According to MACE-MPA-0 (machine-learned potential), BaPPd2Sb (P4mm) has a C44 of 27.13 GPa.

At the SevenNet-l3i5 (machine-learned potential) level, AlLu2O6Sc (R3) shows a C44 of 79.95 GPa, a ν_VRH of 0.306, an aggregate compressional wave velocity V_P of 6.111 km s⁻¹, a transverse acoustic velocity v_T in polycrystalline form of 3.230 km s⁻¹ and a Debye temperature from elastic constants of 471.4 K.

At the PET-OMat-S+D3(BJ) (machine-learned potential) level, AsIn5P4 (I-4) shows a C44 of 40.34 GPa, a ν_VRH of 0.293, an empirical-model Hv of 4.475 GPa, an aggregate compressional wave velocity V_P of 4.540 km s⁻¹, a transverse acoustic velocity v_T in polycrystalline form of 2.457 km s⁻¹ and a Debye temperature from elastic constants of 275.1 K.

At the GFN1-xTB (tight binding) level, Ge4SiSn (P3m1) shows a C44 of 27.81 GPa, a ν_VRH of 0.316, an empirical-model Hv of 4.268 GPa, an aggregate compressional wave velocity V_P of 4.667 km s⁻¹, a transverse acoustic velocity v_T in polycrystalline form of 2.422 km s⁻¹ and a Debye temperature from elastic constants of 275.6 K.

At the PET-MAD-S 1.6 (machine-learned potential) level, CHfNW (P4/mmm) shows a C44 of 60.96 GPa.

According to PBE, L12 AlPt3 (same cell size and shape as Pt3Ga) has a C44 of 102.5 GPa, a ν_VRH of 0.317, an aggregate compressional wave velocity V_P of 4.381 km s⁻¹, a transverse acoustic velocity v_T in polycrystalline form of 2.267 km s⁻¹ and a Debye temperature from elastic constants of 304.3 K.

At the SevenNet-0 (machine-learned potential) level, GeMn6Pb (P-6m2) shows a C44 of 24.27 GPa.

At the PBEsol level, HgLuSn (F-43m) shows a C44 of 1.50 GPa, an isotropically averaged Drude plasma energy of 5.160 eV, a directionally averaged resistivity–mean free path product of 12.33 10⁻¹⁶ Ω m², a ν_VRH of 0.483, an aggregate compressional wave velocity V_P of 2.522 km s⁻¹ and a transverse acoustic velocity v_T in polycrystalline form of 0.451 km s⁻¹.

According to MACE-MPA-0 (machine-learned potential), Ni2PdPt (P4/mmm) has a C44 of 117.0 GPa, a ν_VRH of 0.323, an aggregate compressional wave velocity V_P of 4.848 km s⁻¹, a transverse acoustic velocity v_T in polycrystalline form of 2.482 km s⁻¹ and a Debye temperature from elastic constants of 349.1 K.

At the PET-OMat-S (machine-learned potential) level, Ag2CuAl2 (R3m) shows a C44 of 32.78 GPa, a ν_VRH of 0.339, an aggregate compressional wave velocity V_P of 4.539 km s⁻¹, a transverse acoustic velocity v_T in polycrystalline form of 2.239 km s⁻¹ and a Debye temperature from elastic constants of 297.2 K.

At the PET-MAD-S 1.6 (machine-learned potential) level, MoO12W3 (P4/mmm) shows a C44 of 63.64 GPa, a ν_VRH of 0.273, an aggregate compressional wave velocity V_P of 7.656 km s⁻¹, a transverse acoustic velocity v_T in polycrystalline form of 4.277 km s⁻¹ and a Debye temperature from elastic constants of 593.0 K.

According to PET-OMat-S (machine-learned potential), Fe3Li3O8Pt (R-3m) (remark: not the ground state) has a C44 of 23.63 GPa, a ν_VRH of 0.297, an aggregate compressional wave velocity V_P of 5.466 km s⁻¹, a transverse acoustic velocity v_T in polycrystalline form of 2.937 km s⁻¹ and a Debye temperature from elastic constants of 448.3 K.

According to MACE-MPA-0 (machine-learned potential), Mg2CdCo3O6 (R3) (remark: not the ground state) has a C44 of 34.63 GPa.

At the MACE-MPA-0+D3(BJ) (machine-learned potential) level, AsBiSTe2 (R3m) shows a C44 of 10.78 GPa and a ν_VRH of 0.206.

According to PBE+D3(BJ), Cu has a C44 of 95.80 GPa, a ν_VRH of 0.335, an aggregate compressional wave velocity V_P of 5.143 km s⁻¹, a transverse acoustic velocity v_T in polycrystalline form of 2.564 km s⁻¹ and a Debye temperature from elastic constants of 380.1 K. In the lab, it shows a C44 of 75.4 GPa (fcc), a Poisson's ratio of 0.35 (298 K), a longitudinal speed of sound of 5010 m/s (298 K, rolled), a transverse speed of sound of 2270 m/s (298 K, rolled) and a Debye temperature of 315 K (fcc, mean value).

According to MACE-MPA-0 (machine-learned potential), MgO3Zn2 (P3m1) (same cell size and shape as CdZn2O3) has a C44 of 36.51 GPa, a ν_VRH of 0.234, an aggregate compressional wave velocity V_P of 5.457 km s⁻¹, a transverse acoustic velocity v_T in polycrystalline form of 3.215 km s⁻¹ and a Debye temperature from elastic constants of 441.9 K.